| Compound | Symmetry | System | Theory | Remark | Result | experiment |
|---|---|---|---|---|---|---|
| PbHg₆Te₇ | #160 | - | DFT (PBE) | - | ΔE_f -0.16 eV per atom | - |
| FeSi-type RhSn | - | uniaxial [110] strain of +0.5% | DFT-LDA | - | calculated bandgap energy 0.00 eV | - |
| FeNiCl₄ | #12 | uniaxial [010] strain of +0.8% | rev-vdW-DF2 | - | volume per atom 20.1 A^3/atom | - |
| quartz (SiO₂) | #152 | +0.75% isotropic strain within the (0001) plane | DFT (PBEsol) | without LO-TO splitting | maximum zone-center phonon frequency (no LO-TO splitting) 1143 cm-1 | unstrained SiO2 (P3221): highest zone-centre phonon = 1157 cm⁻¹ (1.5 K, infrared reflectivity fit) |
| Cd₄S₂SeTe | #156 | - | Stillinger-Weber (force field) | - | lowest zone-center optical phonon frequency (negative if imaginary) 46.36 cm-1 | - |
| ε-Bi₂O₃ | - | +1% isotropic strain within the (100) plane | DFT (PBEsol) | - | ε_⊥ (normal to the (100) plane) -1.131 % | - |
| HfTi₃AlN₃ | #164 | uniaxial [0001] strain of -0.5% | CHGNet 0.3.0 (machine-learned potential) | - | strain energy 0.121 meV per atom; uniaxial tensile stress (negative in compression) -0.621 GPa | - |
| HfTiMoS₆ | - | free-standing 2D crystal, in the HfSnMoS₆ lattice | HSE06 hybrid DFT | - | net spin moment 0.22 Bohr magnetons per atom | - |